Formula	Space group	Case	Theory	Remark	Result	observed
MnSe	No. 194	at 8 gigapascals	revPBE	not the ground state	net spin moment 2.03 μ_B/atom	-
Na₂PbO₂	No. 15	-	revPBE	-	electron effective mass m* 0.72 m_0	-
BeZnO₂	No. 122	-	MACE-MPA-0 (machine-learned potential)	-	volume per atom 9.3 Å^3/atom	-
TmYAg₂	No. 225	(111) in-plane biaxial strain of -1.5%	GGA-PBE	-	a 7.250 angstrom; D_calc 8.259 g/cm³; mean nearest-neighbour distance 3.120 angstrom; distance from yttrium to the closest atom in its first coordination shell 3.121 angstrom; maximum first-shell Y–neighbour separation r_max 3.193 angstrom; εzz (z normal to the (111) plane) 1.144 %	-
Pb₂ZrTiO₆	No. 25	(001) biaxial strain, ε∥ = +4.5%, ε⊥ = 0	GGA-PBEsol	doubtful: the cells may differ in a second way, such as a distortion that only some of them made, so their differences needn't come from the stated change	calculated band-gap energy 2.53 eV	-
MgCoO₂	No. 47	(100) in-plane biaxial strain of -1%	rigid-ion Morse (force field)	-	E_strain 2.015 meV atom⁻¹; average in-plane stress (tensile positive) -3.427 GPa	-
LaAgO3	Pm-3m	-	SevenNet-l3i5 (machine-learned potential)	-	volume per atom 13.9 Å^3/atom	-
TaMoN	No. 129	-	GGA-PBE	-	volume per atom 12.4 Å^3/atom	volume = 12.34 Å³/atom (diffraction)